Calculated properties

We ran r2SCAN on Al5Ni2Ce [Immm] and found that its volume is 16.6 Å³ per atom. In experiments on it, the volume is 16.70 Å³/atom (diffraction).

When BiCuOSe (bismuth copper selenium oxide) [P4/nmm] is calculated with r2SCAN, the volume is 17.3 Å³ per atom.